Simulation summary

Within PET-OMat-S (machine-learned potential), Mg3PtSi2Y3 (P-62m) is found to have a cell volume per atom of 21 Å³ per atom.
AsBa3 (R-3m) was studied in PET-OMat-S (machine-learned potential), where its cell volume per atom equals 58 Å³ per atom.
Li2IrI3Br3 (P1) was studied in vdW-DF2, where its cell volume per atom equals 31 Å³ per atom.
Within DFT (PBEsol), MoTi4 (P21/m) is found to have a cell volume per atom of 16 Å³ per atom.
Within DFT (PBEsol), AgBaPdZn2 (F222) is found to have a cell volume per atom of 21 Å³ per atom.
Within HISS+SOC, Ba2Ga3Ge (P6/mmm) is found to have a cell volume per atom of 28 Å³ per atom.
CoYb3 (Pnma) was studied in PET-OMat-S (machine-learned potential) (remark: doubtful: it relaxed to a cell whose proportions differ from the given one's by over 8%), where its cell volume per atom equals 24 Å³ per atom.
Experimentally, NTi2 (I41/amd) has a volume of 12.58 Å³/atom (diffraction). Within r²SCAN+D3(BJ), NTi2 (P-31m) is found to have a cell volume per atom of 12 Å³ per atom.
Within SevenNet-l3i5 (machine-learned potential), Zr4CO (P2/m) is found to have a cell volume per atom of 16 Å³ per atom.
Cr5Ge2Mn3Si2W4 (Fmm2) was studied in MACE-MPA-0 (machine-learned potential), where its cell volume per atom equals 13 Å³ per atom.
Hf2V2C3N (C2/m) was studied in HSE06 hybrid DFT, where its cell volume per atom equals 10 Å³ per atom.
Mn5Nb4Zr (P4/mmm) was studied in r2SCAN meta-GGA, where its cell volume per atom equals 15 Å³ per atom.
Within MACE-MPA-0 (machine-learned potential), AsCuO2 (C2) is found to have a cell volume per atom of 16 Å³ per atom.
Within DFT (PBEsol), H2LiNaSe2 (Pnn2) is found to have a cell volume per atom of 22 Å³ per atom.
Within PET-OMat-S (machine-learned potential), SSe3V4 (Pm) is found to have a cell volume per atom of 15 Å³ per atom.
Within PET-OMat-S (machine-learned potential), BaGa2Ni (Cmcm) is found to have a cell volume per atom of 23 Å³ per atom.
Cl4O2PdPt3 (C2/m) was studied in r2SCAN meta-GGA, where its cell volume per atom equals 21 Å³ per atom.
Within MACE-MPA-0 (machine-learned potential), Cd2MnNbO6 (C2) (remark: not the ground state) is found to have a cell volume per atom of 12 Å³ per atom.
Ag3ICl2Br6 (C2/m) was studied in r2SCAN meta-GGA, where its cell volume per atom equals 29 Å³ per atom.
As measured, Ge2Pt (Pnnm) has a volume of 17.39 Å³/atom (diffraction). Ge2Pt (Fm-3m) was studied in r2SCAN meta-GGA, where its cell volume per atom equals 18 Å³ per atom.
Within rev-vdW-DF2, TiPtSeSTe2 (P1) (remark: doubtful: it relaxed to a cell whose proportions differ from the given one's by over 8%) is found to have a cell volume per atom of 23 Å³ per atom.
Within DFT (PBEsol), Nb2NiPt (C2/m) is found to have a cell volume per atom of 15 Å³ per atom.
Within SevenNet-l3i5 (machine-learned potential), MoN2Ti (P-3m1) is found to have a cell volume per atom of 10 Å³ per atom.
AlGaP2 (R-3m) was studied in r2SCAN meta-GGA, where its cell volume per atom equals 21 Å³ per atom.
Ba2La6S3Te5 (Imm2) was studied in DFT (PBEsol), where its cell volume per atom equals 31 Å³ per atom.
RbAu2AsS4 (I222) was studied in r2SCAN meta-GGA, where its cell volume per atom equals 28 Å³ per atom.
Within N12, AlHf4InPt4Sb2 (I-4) is found to have a cell volume per atom of 20 Å³ per atom.
Within r2SCAN meta-GGA, Ca3SrZn2 (P4/mmm) is found to have a cell volume per atom of 32 Å³ per atom.
NTi3Zr3 (P1) was studied in r2SCAN meta-GGA, where its cell volume per atom equals 18 Å³ per atom.
Within DFT (PBEsol), MnN3SrZr (P21/m) is found to have a cell volume per atom of 14 Å³ per atom.
Within r2SCAN meta-GGA, CHf2Tl (P63/mmc) is found to have a cell volume per atom of 18 Å³ per atom.
CsRbS4Sn2Sr (Cm) was studied in DFT-LDA, where its cell volume per atom equals 29 Å³ per atom.